GaZnAu6 in P-1 by DFT (r2SCAN) => resistivity × MFP, worst axis 13.8 ×10⁻¹⁶ Ω m²
Pd6Cu2Ag in Fmmm by DFT (r2SCAN) => imaginary part of the interband dielectric function at 0.5 eV 53, imaginary part of the interband dielectric function at 0.75 eV 48, imaginary part of the interband dielectric function at 1 eV 39, imaginary part of the interband dielectric function at 1.25 eV 30, imaginary part of the interband dielectric function at 1.5 eV 23, imaginary part of the interband dielectric function at 2 eV 16
RhSb3 in Im-3 by DFT (r2SCAN) => ΔH_f -0.4 eV atom⁻¹; vs measured: formation enthalpy = -135.2 kJ/mol (powder, high-temperature direct synthesis calorimetry)
CrBa2S4 in Pnma by r2SCAN+rVV10 shifted to the HSE06 gap => calculated absorption edge offset above E_g 0.32 eV, direct absorption onset at α = 10 μm⁻¹ 1.90 eV, 589 nm absorption coefficient due to k-conserving transitions 13 per μm, η_max of an ideal 0.5 μm thick solar cell (direct transitions only) 23.2 %